DFT results

Formula & Space group & Case & Functional & Cell volume per atom [Å³/atom] & expt. \\
\hline
NpNa5O6 & C2/m & - & DFT (r2SCAN) & 12.8 & volume = 13.07 Å³/atom (298 K, diffraction) \\
thallium trifluoride & Im-3 & NM calculation & DFT (PBE) & 18.5 & TlF3 (Pnma): volume = 12.40 Å³/atom (diffraction) \\
CrOsO4 & I41md & - & r2SCAN+U & 10.4 & - \\
MnBi2O3F3 & P2_1 & - & r2SCAN+rVV10 & 13.3 & - \\
strontium sulphate & I4_1/a & - & DFT (PBE) & 13.3 & SrSO4 (Pnma): volume = 12.83 Å³/atom (diffraction) \\
ZnCu6Pd & P4/mmm & - & DFT (r2SCAN) & 12.1 & - \\
CaBaLi4Te4 & P2/m & - & HSEsol & 28.2 & - \\
AlAuO2 & I-4m2 & - & hybrid DFT (HSE06) & 13.8 & - \\
SmCsGeS4 & P2_1 & - & DFT (PBE) & 29.5 & - \\
GaAlSiO4 & P63 & - & DFT (PBE) & 15.0 & - \\
IrNiLaAs2 & P4/nmm & - & DFT (r2SCAN) & 18.1 & - \\
Mn4KO8 & C2/m & - & r2SCAN+U & 14.5 & - \\
magnesium chromite & Fd-3m & - & r2SCAN+U & 10.4 & volume = 10.32 Å³/atom (293 K, diffraction) \\
PbSbO2I & Cmcm & - & hybrid DFT (HSE06) & 22.2 & - \\
BiHC2O6 & C2 & - & hybrid DFT (HSE06) & 12.0 & - \\
Pd2Sn3Sb & P-4m2 & - & DFT (r2SCAN) & 23.1 & - \\
Ca2Ni5O8 & Immm & - & r2SCAN+U & 10.4 & - \\
CsH & I41/amd & - & DFT (r2SCAN) & 32.0 & CsH (Fm-3m): volume = 32.40 Å³/atom (diffraction) \\
CoLiNaS2 & P3m1 & - & hybrid DFT (HSE06) & 18.2 & - \\
CrZrP & Pnma & - & DFT (r2SCAN) & 15.4 & - \\
ScNdRb2Se4 & R-3m & - & r2SCAN+rVV10 & 29.8 & - \\
Sr8Fe2As2S7 & C2/m & - & r2SCAN+rVV10 & 25.5 & - \\
Au2CuTlS2 & C2/m & - & hybrid DFT (HSE06) & 28.4 & - \\
Cs2SbCl6 & P-3m1 & - & DFT (r2SCAN) & 31.9 & - \\
VRuNa2O6 & P1 & - & r2SCAN+U & 10.7 & - \\
SnCdAg2Se4 & Pmn2_1 & - & r2SCAN+rVV10 & 27.5 & - \\
Lu2OCl & P-3m1 & - & r2SCAN+rVV10 & 21.7 & - \\
TiFeCs2O4 & I-4 & - & DFT (PBE) & 19.3 & - \\
Li2MnCl4 & Fd-3m & - & r2SCAN+U & 20.7 & - \\
beta-AlCaNaF6 & - & - & r2SCAN0 & 12.7 & volume = 12.95 Å³/atom (diffraction) \\
NiMgLiF6 & Cmm2 & - & r2SCAN+U & 10.6 & - \\
sodium tetrathiosilicate & P-42_1c & - & DFT (PBE) & 23.0 & - \\